DFT results

At the HSE06 level, ordered Cd<sub>0.5</sub>Zn<sub>0.5</sub>Te in Pmm2 shows an energy relative to the ordered I-42d structure of 6.787 meV per atom.
At the HSE06 level, MoTa<sub>3</sub>C<sub>4</sub> in Pm-3m shows a computed E<sub>gap</sub> of 0.00 eV.
At the PBEsol level, BiInCs<sub>2</sub>Br<sub>6</sub> in Fm-3m (biaxially strained by +1% in the (001) plane) shows an electron band mass of 0.11 m_0.
At the PET-MAD-S 1.6 (machine-learned potential) level, In<sub>2</sub>O<sub>3</sub> in Cmc2<sub>1</sub> (biaxially strained by +1.5% in the (001) plane) shows an atomic volume of 19.5 Å³ per atom. Experimentally, unstrained In2O3 (R-3c) has a volume of 12.61 Å³/atom (diffraction).
At the MACE-MPA-0 (machine-learned potential) level, FeMnV in P4/nmm shows a bulk modulus of 185 GPa.
According to HSE06, Ca<sub>4</sub>Sr<sub>2</sub>SeTe<sub>5</sub> in C2/m (+2% uniaxial strain parallel to [010]) has a first-shell Te bond distance (max.) of 3.310 Å and an avg. transverse strain ε<sub>T</sub> of -0.513 %.
At the rMGGAC level, CH<sub>4</sub>N<sub>2</sub>S in P-42<sub>1</sub>m (remark: doubtful) shows an electron band mass of 1.81 m_0.
According to rVV10, C14H4Te12 in P-1 (at 1.5 GPa) has an electronic DOS in a window of about ±0.4 eV centered on the Fermi energy of 0.121 states/eV per atom.
At the LDA+U level, MnCa<sub>2</sub>S<sub>3</sub> in P-3m1 (keeping the Ca<sub>2</sub>MgS<sub>3</sub> lattice) shows a magnetization M of 0.83 μ_B/atom.
According to r2SCAN+rVV10, AlAg<sub>3</sub>La<sub>2</sub> in Fmmm (strained +6.75% in shear between [001] and [010]) has an electronic DOS in a window of about ±0.4 eV centered on the Fermi energy of 0.710 states/eV per atom, an energy difference ΔE with respect to the unstrained lattice of 10.09 meV per atom and a shear stress component of 1.996 GPa.
According to r²SCAN, SnHgCu<sub>2</sub>S<sub>4</sub> in I-42m (uniaxial ε_[100] = -4.5%, ε<sub>⊥</sub> = 0) has an energy difference ΔE with respect to the unstrained lattice of 13.53 meV per atom and a uniaxial stress (tension positive) of -4.394 GPa.
At the rev-vdW-DF2 level, WSeS in C2/m (C2/m atomic arrangement with 65% mixed pairs) shows a computed E<sub>gap</sub> of 0.94 eV. In the lab, WSeS (P3m1) shows an optical gap of 1.84 eV (film, 1 layer, photoluminescence band centre).